| Crystal | Symmetry | Case | Functional | Remark | Result | experimental value |
|---|---|---|---|---|---|---|
| ordered In₀.₅Ga₀.₅AlO₃ | R3 | neutral Al antisite on the In site (Al_In), 40-atom cell, chemical potentials of the pure elements | optB88-vdW | doubtful: it includes the strain energy of another functional's geometry | ΔEf -4.08 eV | - |
| B1 ScN | - | (001) facet, film thickness 13.4 Å | DFT (PBEsol) | - | γ_surf 1.35 J/m² | - |
| SnPb₄Se₄Te | R3m | (112̄0) facet, film thickness 6.5 Å | PW91 | - | theoretical lowest direct band-gap energy E_dir 0.554 eV | bulk SnPb4Se4Te (alloy, Fm-3m): band gap 0.14 eV (300 K, handbook value) |
| AlBN₂ | P3m1 | - | DFT (PBEsol) | doubtful: it includes the strain energy of another functional's geometry | ΔHf -1.07 eV per atom | - |